First-principles data

* Cu4Be (space group I4/mmm): r²SCAN E_f -0.04 eV atom⁻¹
* Ag3Po2 (space group Immm): r²SCAN cell volume per atom 25.4 Å^3/atom
* Ba2PbSi2O6(SO4) (space group Pnma): r²SCAN cell volume per atom 15.3 Å^3/atom; vs expt.: volume 15.13 Å³/atom (296 K, diffraction)
* Li2Pd2Be (space group Pm): r²SCAN E_f -0.44 eV atom⁻¹
* LaBiTiO6 (space group P312): r²SCAN+rVV10 cell volume per atom 14.2 Å^3/atom
* Zr4Ni4Ge3Si (space group P-43m): HSE theoretical Eg (direct) 0.88 eV, theoretical SOC-corrected band gap 0.87 eV
* MnGaN2 (space group Pna21): r²SCAN compression modulus 172 GPa
* BeAl6As4Se4 (space group F-43m): r²SCAN+rVV10 theoretical bandgap 2.04 eV
* AcThB4C2 (space group R-3m): r²SCAN shear modulus G 113 GPa, Young's modulus 271 GPa
* Ti6O7 (space group Fm-3m): r²SCAN energy above the convex hull of competing phases 44 meV atom⁻¹, total density of states (TDOS) at EF 0.34 per eV per atom
* InAsO4 (space group Pnma): r²SCAN+rVV10 E_f -1.64 eV atom⁻¹; vs expt.: InAsO4 (phase not stated): formation enthalpy -233.8 kcal/mol (298 K)
* ordered HgTe0.75Se0.25 (space group Pmn21): r²SCAN+rVV10 cell volume per atom 33.3 Å^3/atom
* Na3CoAu2Sn3 (space group P-62m): r²SCAN+rVV10 density ρ 7.99 g cm⁻³, cohesive energy (E_coh) 3.13 eV atom⁻¹, total density of states (TDOS) at EF 0.445 per eV per atom
* (110)-oriented Ag2HgGeTeS3 surface (space group Cm): r²SCAN+rVV10 γ_surf 0.42 J/m^2
* (101)-oriented Rh5Cu surface (space group P4/mmm): r²SCAN γ_surf 2.45 J/m^2
* MgTa2C (space group P-3m1): r²SCAN cell volume per atom 15.7 Å^3/atom